Calculated properties

Crystal; Symmetry; Case; lab value; Theory; Remark; Result
Pd2Ag3; C2/m; -; -; MACE-MPA-0 (machine-learned potential); -; enthalpy of formation -0.06 eV per atom
LaEuPo2; P4/mmm; [001]–[100] shear strain: +0.75%; -; GGA-PBEsol; -; total magnetic moment per atom 1.76 μ_B/atom
Bi4As2Se3; P-3m1; -; -; SevenNet-l3i5+D3(BJ) (machine-learned potential); -; bulk modulus 51 GPa
La2AsTe; R-3m; -; -; HSE; without LO-TO splitting; ω_max(Γ) 174 cm⁻¹
Rb2Cs2OBr2; I4/mmm; -; -; HSE; -; calculated band gap E_g 1.49 eV
cubic inverse perovskite Sr3SiO; -; -; -; SevenNet-l3i5 (machine-learned potential); -; enthalpy of formation -1.30 eV per atom
LiSrP; P-6m2; (11-20) biaxial strain, ε = +2.4%; -; LDA; without LO-TO splitting; ω_max(Γ) 443 cm⁻¹
Cr3B4; Immm; -; volume = 8.20 Å³/atom (diffraction); SevenNet-l3i5 (machine-learned potential); -; volume 8.0 Å³/atom
Ba2ZrTiN4; I-4; -; -; optB88-vdW; -; enthalpy of formation -1.49 eV per atom
Ba2H3Br; P-3m1; [11-20]–[1-100] shear strain: +1.5%; -; PBE0; -; calculated band gap E_g 3.79 eV
Zn2MnI6; P-31m; -; -; rVV10; -; minimum optical phonon frequency ω_min at the Γ point (imaginary modes negative) 31.76 cm⁻¹
MgCd4Se5; I-4; -; -; GGA-PBEsol; -; "stiffness matrix element C33 62.46 GPa; stiffness matrix element C44 22.19 GPa; highest Γ-point phonon frequency of the simulation cell 272.4 cm⁻¹; ν_VRH 0.364; polycrystalline longitudinal elastic wave velocity v_l 3.698 km s⁻¹; shear sound speed (polycrystalline) 1.711 km s⁻¹"
Pb2Ge2SeSTe2; Pm; -; -; HSE; doubtful: the cells may differ in a second way, such as a distortion that only some of them made, so their differences needn't come from the stated change; volume 28.8 Å³/atom
TaTiMn4; F-43m; -; -; r²SCAN; doubtful; enthalpy of formation -0.07 eV per atom
SrNi2Si2N; I4/mmm; -; -; r²SCAN; -; minimum optical phonon frequency ω_min at the Γ point (imaginary modes negative) 138.7 cm⁻¹
TiSnSe4; C2/m; -; -; HSEsol+SOC; -; calculated band gap E_g 0.00 eV
Li2TlRhO4; P2/m; -; -; HSE; -; volume 10.6 Å³/atom
RuIrCu; P4/nmm; -; -; rSCAN; -; electronic density of states near the Fermi level (within about 0.2 eV) 0.731 states/eV per atom
PbCd5Te3S3; P1; -; -; LDA; -; hole conductivity effective mass (directional harmonic mean) 0.790 m_0
TaNbCrRu; P4mm; -; -; HSE; without LO-TO splitting; ω_max(Γ) 316 cm⁻¹
Y3AgO6; P2/m; -; -; rMS-RPBEl; -; hole conductivity effective mass (directional harmonic mean) 2.052 m_0
CrB4; Immm; +1.6% biaxial strain in the (001) plane; -; r²SCAN; -; minimum optical phonon frequency ω_min at the Γ point (imaginary modes negative) 344.5 cm⁻¹
KBaSrLa3Ca6; I4mm; -; -; HSE; -; calculated band gap E_g 0.00 eV
silica (SiO2); P2_1/c; (001) biaxial strain, ε = -0.8%; unstrained SiO2 (rutile (stishovite), P42/mnm): highest zone-centre phonon = 967 cm⁻¹ (Raman scattering); r²SCAN; without LO-TO splitting; ω_max(Γ) 1199 cm⁻¹
CaPdGa2Si; Imm2; -; -; AM05; doubtful: it includes the strain energy of another functional's geometry; enthalpy of formation -0.62 eV per atom
InGa6As5Sb2; Imm2; +1% biaxial strain in the (001) plane; -; PET-OMAD-S (machine-learned potential); without LO-TO splitting; ω_max(Γ) 251 cm⁻¹
Ir2Zn3; R-3m; -; -; r²SCAN; -; "ρ_calc 14.06 g/cm³; average nearest-neighbour interatomic distance 2.580 Å; lattice parameter along the a axis 4.207 Å; unit-cell edge length c 13.42 Å; ⟨d_NN⟩ (Ir site, 14-fold coordination) 2.787 Å"
SnGe7Pb4; P3m1; -; -; r2SCAN+rVV10; -; enthalpy of formation 0.26 eV per atom
HfTi2Zn3; P-3m1; -; -; r2SCAN+D3(BJ); -; calculated band gap E_g 0.00 eV
TiRhCu; C2/c; -; -; GGA-PBEsol; -; electronic density of states near the Fermi level (within about 0.2 eV) 0.496 states/eV per atom
BaSrPdAg; Amm2; +2% equibiaxial strain in (001), other strain components zero; -; r2SCAN+SOC; -; "electronic density of states near the Fermi level (within about 0.2 eV) 0.507 states/eV per atom; average Fermi velocity 4.949 10⁵ m/s; strain energy per atom 5.498 meV/atom; half-trace of the in-plane stress tensor (compression negative) 1.345 GPa"
Mg3ZnSe2Te2; R3m; -; -; LDA; -; calculated min. direct gap 1.194 eV